- Ba7Ca (Im-3m): PBEsol, Reuss's bound at 300 K Reuss-averaged bulk modulus at 300 K (PBEsol) 9.3 GPa
- hexagonal ScCoGe (P-62m): DFT (r2SCAN) calculated density 6.26 g cm⁻³, energy relative to competing phases 10 meV per atom, density of states at the Fermi level 0.29 per eV per atom
- Zr3O4F4 (Cmmm): DFT (r2SCAN) theoretical energy band gap 4.1 eV
- PO2 (Fdd2): hybrid DFT (HSE06) ε(0) 7
- trigonal NaSrCu2P2 (P-3m1): DFT (r2SCAN) calculated density 4.24 g cm⁻³, energy relative to competing phases 20 meV per atom, cohesive energy 3.57 eV/atom, density of states at the Fermi level 0.20 per eV per atom
- monoclinic CsPtI5 (C2/m): hybrid DFT (HSE06) theoretical min. direct gap 1.05 eV
- K3BC2N2 (Cm): DFT (r2SCAN) high-frequency relative permittivity 3.20, min ω_opt(Γ) 59 cm⁻¹, highest phonon frequency at Γ with the non-analytical term correction 1959 cm⁻¹, summed width of the hyperbolic frequency windows 279 cm⁻¹, lowest polar phonon frequency 59 cm⁻¹
- tetragonal InCrF4 (P4/mmm): DFT (r2SCAN) calculated density 4.35 g cm⁻³, energy relative to competing phases 52 meV per atom, cohesive energy 4.21 eV/atom
- monoclinic Ag4TeS7 (Pm): r2SCAN, from the optical spectrum free-carrier plasma frequency ωp 3.96 eV
- Ca2ScSi2 (P4/mbm): DFT (r2SCAN) magnetization M 0.0 μB per atom
- cubic Mg3Co4Ge4 (I-43m): DFT (r2SCAN) magnetization M 0.0 μB per atom
- orthorhombic BaPb2S3 (Immm): r2SCAN+rVV10 electron band mass 0.33 m0
- SrTe2I (Cmcm): r2SCAN+rVV10 plasma frequency anisotropy (ωp,max − ωp,min) 7.31 eV
- tetragonal NaAlTe2 (I4/mcm): G₀W₀@r2SCAN (with r2SCAN's spin-orbit coupling added) theoretical Eg^dir (G0W0+SOC) 2.67 eV, lowest direct bandgap relative to the fundamental bandgap (one-shot GW with spin-orbit interaction) 0.12 eV
- orthorhombic Ca2SiO4 (Pna21), non-spin-polarized: DFT (r2SCAN) cell volume per atom 13 Å^3/atom; vs lab value: Ca2SiO4 (P21/c): volume = 12.32 Å³/atom (diffraction)
- orthorhombic Ga2SnO4 (Ama2), non-spin-polarized: DFT (r2SCAN) E_f -1.8 eV/atom